[HSE06 hybrid DFT] triclinic K35F39 (No. 2): computed minimum direct band gap = 3.10 eV
[r2SCAN+rVV10] orthorhombic potassium copper trichloride (No. 63): atomic volume = 27.2 Å3/atom; vs lab value: KCuCl3 (P21/c): volume 24.06 Å³/atom (diffraction)